DFT results

Task: estimate the r²SCAN+rVV10 result for molybdenum (Mo) in Fm-3m.
Answer: N(E) within ~0.2 eV of E_F 1.237 states/eV per atom and mean Fermi velocity ⟨v_F⟩ 5.488 10⁵ m/s

Task: estimate the PBEsol result for CdMg2ZnO4 in Pm (+2.25% shear strain between [010] and [001]).
Answer: calculated band gap 1.41 eV

Q: What does r2SCAN give for PbOsAs2 in R3m (at 4 GPa)?
A: The N(E) within ~0.2 eV of E_F is 0.649 states/eV per atom and the mean Fermi velocity ⟨v_F⟩ is 4.541 10⁵ m/s.

Q: What does PBE+D3(BJ) give for GaAlNAs in Pmm2 (-1% uniaxial strain along [001])?
A: The N(E) within ~0.2 eV of E_F is 0.136 states/eV per atom, the strain energy is 0.026 meV/atom and the applied uniaxial stress (σ > 0 for tension) is -0.719 GPa.

Q: What does PET-OMat-S (machine-learned potential) give for CaCu5-type lanthanum pentanickel (+0.8% biaxial strain in the (0001) plane)?
A: The atomic volume is 14.3 Å^3/atom.
In the lab, unstrained LaNi5 (P6/mmm) shows a volume of 14.42 Å³/atom (diffraction).

Task: estimate the r2SCAN result for Ga4P3As in Amm2 (at 1.5 GPa).
Answer: atomic volume 20.5 Å^3/atom

Task: estimate the GFN1-xTB (tight binding) result for B2NP in P3m1 (at 3 GPa).
Answer: N(E) within ~0.4 eV of E_F 0.198 states/eV per atom

Q: What does MACE-MPA-0 (machine-learned potential) give for ScInGa2O6 in R3?
A: The bulk modulus is 176 GPa.

Task: estimate the GFN1-xTB (tight binding) result for In2AlP2As in P3m1.
Answer: lowest zone-center optical phonon frequency (negative if imaginary) 30.87 1/cm

Q: What does MACE-MPA-0 (machine-learned potential) give for Au3Ag3Sn2 in P-6m2 (remark: without LO-TO splitting)?
A: The maximum zone-center phonon frequency (no LO-TO splitting) is 126 1/cm.

Task: estimate the r2SCAN result for CaBaZr2O6 in P4/mmm.
Answer: atomic volume 14.4 Å^3/atom

Task: estimate the PW91 result for titanium mononitride (TiN) in Fm-3m (on the lattice of HfN).
Answer: N(E) within ~0.2 eV of E_F 0.579 states/eV per atom and mean Fermi velocity ⟨v_F⟩ 5.511 10⁵ m/s

Q: What does PBE+SOC give for Na2CdGe in F-43m?
A: The atomic volume is 22.2 Å^3/atom.

Q: What does PBE give for AgNa7O4 in R-3m?
A: The atomic volume is 21.0 Å^3/atom.

Q: What does PBEsol give for GeSiO4 in C2/m (at 3 GPa)?
A: The distance from O to its farthest first-shell neighbor is 1.916 Å and the relative volume change is -1.143 %.

Task: estimate the MACE-MPA-0 (machine-learned potential) result for Ba2TaTiO6 in Fm-3m.
Answer: bulk modulus 153 GPa

Q: What does LDA give for zuktamrurite (iron diphosphide) (remark: doubtful)?
A: The hole effective mass m_h* harmonically averaged over directions is 3.210 m_0.

Task: estimate the HSE06 result for a sheet of GaS.
Answer: electron affinity (EA) 3.48 eV

Q: What does GFN1-xTB (tight binding) give for Ge3Si13 in Cm (+1.6% biaxial strain in the (001) plane)?
A: The hole effective mass m_h* harmonically averaged over directions is 0.286 m_0, the strain energy is 5.030 meV/atom and the mean in-plane normal stress in the tension-positive convention is 2.205 GPa.

Q: What does PBEsol give for vanadium(IV) oxide (VO2) in I4/mmm?
A: The atomic volume is 23.2 Å^3/atom.
When VO2 (P21/c) is measured, the volume is 9.84 Å³/atom (diffraction).

Task: estimate the MACE-MPA-0+D3(BJ) (machine-learned potential) result for In3Al2As5 in Cm.
Answer: shear modulus (VRH average) 24.73 GPa and polycrystalline Young's modulus (Hill) 65.97 GPa

Q: What does PBE give for ScInN2 in R-3m (+2% biaxial strain in the (0001) plane)?
A: The calculated E_g (direct) is 1.316 eV.

Task: estimate the PBE result for MnBi in P63/mmc (-2.25% biaxial strain in the (11-20) plane).
Answer: magnetic moment per atom 1.78 μ_B/atom
Experimentally, MnBi (P63/mmc) has a net moment of 2.05 μB/atom (at 5 K, by magnetometry, on a single crystal).

Q: What does PBEsol give for L10 NiFe in P4/mmm (+3% biaxial strain in the (100) plane, other dimensions held)?
A: The mean nearest-neighbor separation is 2.467 Å, the shortest bond length from Ni to its first coordination sphere is 2.467 Å and the distance from Ni to its farthest first-shell neighbor is 2.541 Å.

Task: estimate the PBE+D3 result for CdSnN2 in P-4m2.
Answer: ΔE_f 0.24 eV per atom

Q: What does HSE06@PBE give for CsRbAl2BrCl5 in Imm2?
A: The calculated band gap is 2.36 eV.

Task: estimate the PET-OMat-S (machine-learned potential) result for Na5Cl4Br in I4/mmm.
Answer: shear modulus (VRH average) 13.42 GPa, polycrystalline Young's modulus (Hill) 33.37 GPa, single-crystal elastic constant C11 38.51 GPa, single-crystal elastic constant C12 14.91 GPa, single-crystal elastic constant C13 10.97 GPa and single-crystal elastic constant C33 43.93 GPa

Q: What does PBE give for ScNbSb2Cl2 in P-6m2 (remark: doubtful: it includes the strain energy of another functional's geometry)?
A: The ΔE_f is -0.59 eV per atom.

Q: What does PBE give for Ca6SiGeO2 in Imm2 (+0.8% uniaxial strain along [100])?
A: The strain energy is 0.426 meV/atom and the applied uniaxial stress (σ > 0 for tension) is 0.901 GPa.

Task: estimate the GFN1-xTB (tight binding) result for ScB5P6 in Amm2.
Answer: atomic volume 15.4 Å^3/atom

Q: What does GLLB-SC give for a two-dimensional structure of bismuth(III) telluride (Bi2Te3) (+2% uniaxial strain along a shortest lattice vector) (remark: doubtful)?
A: The hole effective mass m_h* harmonically averaged over directions is 0.352 m_0.

Task: estimate the PET-OMat-S+D3(BJ) (machine-learned potential) result for In4Se3S in P3m1 (remark: without LO-TO splitting).
Answer: maximum zone-center phonon frequency (no LO-TO splitting) 258 1/cm